| crystal | space group | case | method | remark | result | measured |
|---|---|---|---|---|---|---|
| Al4NAs2Sb | No. 82 | - | BEEF-vdW | without LO-TO splitting | maximum zone-center phonon frequency (no LO-TO splitting) 533 cm^-1 | - |
| VCu | No. 221 | - | PET-OMat-S (machine-learned potential) | - | E_form 0.30 eV atom⁻¹ | - |
| Cs2Ag2HfSe3S | No. 1 | - | MACE-MPA-0 (machine-learned potential) | - | incompressibility 21 GPa | - |
| Na2HgGeSe4 | No. 121 | - | PET-OMAD-S (machine-learned potential) | without LO-TO splitting | maximum zone-center phonon frequency (no LO-TO splitting) 264 cm^-1 | - |
| HfZrTiTe6 | P3m1 | - | r²SCAN+rVV10 | - | density of states within about 0.2 eV of the Fermi energy 0.315 states/eV per atom | - |
| La3Y2Ta2O12 | Cm | - | HSE06 | - | atomic volume 14.6 Å³/atom | - |
| hcp Sr | P63/mmc | - | PBEsol | - | density of states within about 0.2 eV of the Fermi energy 1.486 states/eV per atom; mean magnitude of the group velocity on the Fermi surface 2.236 10⁵ m/s; VRH shear modulus G 6.88 GPa; modulus of elasticity (Hill average) 17.35 GPa; total energy with respect to the face-centered cubic phase 1.99 meV/atom; Poisson's ratio (Voigt–Reuss–Hill average) 0.260 | Sr (Fm-3m): shear modulus 6.08 GPa, Young's modulus 15.7 GPa; Sr (fcc, Fm-3m): Poisson's ratio 0.28 (polycrystal) |
| inverse Heusler Fe2NiSi | - | - | r²SCAN+rVV10 | - | E_form -0.32 eV atom⁻¹ | - |
| ordered Ba2Zn2Si0.5Ge0.5Pb | No. 44 | - | r2SCAN | - | volumetric mass density 6.073 g/cm^3; average nearest-neighbor distance ⟨d_NN⟩ 2.936 Å; unit-cell parameter a 4.585 Å; b-axis length 19.87 Å; unit-cell edge length c 7.957 Å; Si–neighbour distance averaged over the 3 closest atoms 2.619 Å | - |
| ordered Ga0.5Al0.5BSb2 | No. 38 | - | PBEsol | - | lowest Γ-point phonon frequency excluding acoustic modes (imaginary reported as negative) 49.02 cm^-1 | - |
| ZrPd3 | Pm-3m | - | PBEsol | without LO-TO splitting | maximum zone-center phonon frequency (no LO-TO splitting) 203 cm^-1 | - |
| Cu5Ag | No. 10 | - | MACE-MPA-0 (machine-learned potential) | - | atomic volume 13.1 Å³/atom | - |
| ZrNiGeSi | No. 31 | - | AM05 | - | density of states within about 0.2 eV of the Fermi energy 0.276 states/eV per atom | - |
| Rh2In3Sn | No. 42 | - | HSE06 | doubtful | alloy formation enthalpy from the I4/mcm parent compounds RhSn2 and RhIn2 2.657 meV/atom | - |
| Sr2Ca4GeO8 | No. 139 | - | vdW-DF | doubtful: it includes the strain energy of another functional's geometry | alloy formation enthalpy from the Fm-3m parent compounds Ca6GeO8 and Sr6GeO8 34.06 meV/atom | - |
| Mg3SnTe4 | No. 123 | - | PBEsol | without LO-TO splitting | maximum zone-center phonon frequency (no LO-TO splitting) 207 cm^-1 | - |
| BaSbAs | P3m1 | - | SevenNet-l3i5 (machine-learned potential) | doubtful; without LO-TO splitting | maximum zone-center phonon frequency (no LO-TO splitting) 81 cm^-1 | - |
| ordered In0.75Al0.25Sb0.25As0.75 | No. 6 | - | rev-vdW-DF2 | doubtful: it includes the strain energy of another functional's geometry | E_form -0.21 eV atom⁻¹ | - |
| ScGeSb | No. 129 | - | HSE06 | without LO-TO splitting | maximum zone-center phonon frequency (no LO-TO splitting) 222 cm^-1 | - |
| LiThNSe | No. 166 | - | r2SCAN | - | atomic volume 19.1 Å³/atom | - |
| Sb2Se2Te | No. 160 | uniaxial [0001] strain of -2% | PET-OMat-S+D3(BJ) (machine-learned potential) | - | atomic volume 27.8 Å³/atom | unstrained Sb2Se2Te (R3m): volume 28.79 Å³/atom (diffraction) |
| NaTlFe2Te4 | No. 5 | - | PBEsol | - | lowest Γ-point phonon frequency excluding acoustic modes (imaginary reported as negative) 18.92 cm^-1 | - |
| Zn4STe3 | Amm2 | - | r2SCAN | - | E_form -0.62 eV atom⁻¹ | - |
| ordered In0.6Ga0.2Al0.2N | No. 160 | under biaxial strain of +1.5% in the (10-10) plane | PBEsol | - | lowest Γ-point phonon frequency excluding acoustic modes (imaginary reported as negative) 57.29 cm^-1 | - |